LiInI4 (P21/c): theory against experiment

Volume. Calculations give 37.79 Å³/atom with r2SCAN+rVV10. Measurements give 40.04 Å³/atom (diffraction).